First-principles data

Task: estimate the GGA-PBEsol result for HfNbP2 in P-3m1, trigonal (ordered P-3m1 structure with 25% unlike-atom pairs).
Answer: density of states within about 0.4 eV of the Fermi level 0.463 states/eV per atom and energy relative to the P-6m2 order 11.63 meV/atom

Task: estimate the GGA-PBE result for altaite (PbTe).
Answer: volume 35.4 Å³/atom
Measurements on PbTe (Fm-3m) find a volume of 33.61 Å³/atom (298 K, diffraction).

Q: What does revPBE give for zinc-blende ZrC in F-43m, cubic (remark: doubtful: it includes the strain energy of another functional's geometry)?
A: The energy relative to the rocksalt structure is 592.7 meV/atom.

Q: What does SevenNet-l3i5 (machine-learned potential) give for HfSi2GeO8 in Pm, monoclinic?
A: The volume is 14.5 Å³/atom.